Task: estimate the DFT-PBE result for AgIn2 (R3m) (+0.75% uniaxial strain along [11-20]) (remark: doubtful: the cells may differ in a second way, such as a distortion that only some of them made, so their differences needn't come from the stated change).
Answer: a 3.424 Å, unit-cell parameter c 21.16 Å, theoretical density 7.817 g cm⁻³, nearest-neighbor distance averaged over all atoms 2.919 Å, minimum first-shell distance around In 2.919 Å and maximum first-shell bond length around indium 3.932 Å

Task: estimate the MACE-MPA-0 (machine-learned potential) result for Bi₃Sb (Pm) (remark: without LO-TO splitting).
Answer: highest Γ-point phonon frequency 127 1/cm

Task: estimate the PBE+rVV10L result for VTaSe4 (P-6m2).
Answer: density of states within about 0.2 eV of the Fermi energy 0.640 states/eV per atom, near-EF spin polarization -23.58 % and largest atomic spin magnetic moment 0.853 Bohr magnetons

Task: estimate the DFT-PBEsol result for O₆Pb₂SiTi (Fm-3m).
Answer: mean atomic volume 11.0 Å3/atom

Q: What does DFT-r2SCAN give for TiSnS4 (I-4) (-1.5% uniaxial strain along [001])?
A: The mean atomic volume is 27.1 Å3/atom.

Q: What does DFT-PBE give for Al₂CS (R-3m) (+1% uniaxial strain along [1-100])?
A: The average transverse strain is -0.138 %.

Measurements on Sc0.25Al0.75N (alloy, wurtzite, P63mc) find a static permittivity of 22 (film, along c, 300 K, capacitance-voltage).
Task: estimate the DFT-PBEsol result for ordered Sc₀.₂₅Al₀.₇₅N (P3m1).
Answer: static dielectric constant 10.2

Q: What does DFT-PBEsol give for NaNiO2 (P21/c) (+3% biaxial strain in the (001) plane, other dimensions held) (remark: doubtful)?
A: The density of states within about 0.2 eV of the Fermi energy is 0.152 states/eV per atom and the near-EF spin polarization is 89.05 %.